Crystal	Space group	experiment	Theory	Bulk elastic modulus [GPa]
Cd2In3Sn3O12	I2_13	-	r²SCAN	164
Y3Ni2IrAl3	P-62m	-	r²SCAN	104
Sc3SnN	Pm-3m	-	r²SCAN	116
Ta2N3Cl	C2/m	-	r²SCAN	106
ordered KBa0.5Ca0.5NbO4	P-3m1	-	r²SCAN	59
TaW3C4	P-6m2	-	r²SCAN	376
NiTi2Te4	C2/m	-	r²SCAN	47
Ru3ZnGaAl	P4mm	-	r²SCAN	213
wurtzite CdS	P63mc	bulk modulus 62 GPa	r²SCAN+rVV10	63
ZrTa2GaC2	P6_3/mmc	-	r²SCAN	213
GeMoO4	C2/m	-	GGA-PBEsol	251
Pa2HfSiN2	P6_3/mmc	-	r²SCAN	168
NaLa2CuGa2Ta2O12	P42/n	-	r²SCAN	185
HfTaC2	Fd-3m	-	r²SCAN	294
Ta3N	C2/c	-	r²SCAN	263
Tl2SrO4	Pnma	-	r²SCAN	117
WTeO6	R-3	-	r²SCAN+rVV10	87
Sc6Mg2O	Fm-3m	-	GGA-PBEsol	66
DyTcB2	Pnma	-	r²SCAN	196
anatase TiO2	I41/amd	bulk modulus 183 GPa (anatase)	r²SCAN	199
Y2BiInTa2O12	P2/c	-	GGA-PBEsol	119
TaMoC	Pnma	-	r²SCAN	288
CaHfN2	R-3m	-	GGA-PBEsol	180
HfRuRh2In2	P4/nmm	-	r²SCAN	188